MgAlSi (space group Pnma), (001) surface, ending in Mg over Si / DFT-r2SCAN / work function Φ: 3.8 eV
Au₂Ir₃La₆ (space group C2/m, monoclinic), (131) surface plane, top layer 3 La, then Ir₃Au₂ / DFT-r2SCAN / work function Φ: 3.0 eV
Al₁₅AuCu₄La₅ (space group I4mm, tetragonal), (101) surface plane, top layer La, then Al, Al, Cu, Al, La, Al, Al, Cu, Al, La, Al, Al, Cu, Al, La, Al, Al and Cu / DFT-r2SCAN / work function Φ: 3.5 eV
monoclinic VTe2 (space group C2/m), (20-1) surface, ending in 2 Te over Te / r²SCAN+rVV10 / work function Φ: 5.2 eV; vs observed: VTe2 (P-3m1): work function 4.7 eV (film, 1 layer, (001) face, 300 K, synchrotron photoemission)